compound & symmetry & system & experiment & theory & remark & work function [eV] \\
\hline
Hg3In & Pmmn & (100) surface, 8.5 Å film & - & DFT (PBE) & - & 4.1 \\
zirconium disilicide (ZrSi2) & - & (110)-oriented slab, about 7 Å thick, with Hf for the outermost Zr & - & DFT (PBEsol) & - & 3.3 \\
trigonal vanadium disulfide (VS2) & P-3m1 & atomically thin sheet, 1 layer & - & PBE+D3(BJ) & - & 5.5 \\
monoclinic TaMo2S5Se & Cm & atomically thin sheet, 2 layers & - & optB88-vdW & doubtful & 6.1 \\
orthorhombic Fe3Co2Ni & Cmmm & (100) slab, 3.9 Å film & - & DFT (PBE) & - & 4.7 \\
Ag & R-3m & (0001) surface, 4.9 Å film & Ag (phase not stated): work function = 4.3 eV (average of many determinations) & DFT (r2SCAN) & doubtful: the k-mesh, or the interpolation on it, may be too coarse & 4.4 \\
cubic palladium diselenide & - & (110) slab, 6.6 Å film & PdSe2 (puckered pentagonal layered, Pbca): work function = 4.88 eV (film, 20 layers, Kelvin probe force microscopy) & DFT (PBE) & - & 5.0 \\
gallium bismuthide (GaBi) & - & (110)-oriented slab, about 13 Å thick, with Sb for the outermost Bi & - & rVV10 & doubtful & 4.4 \\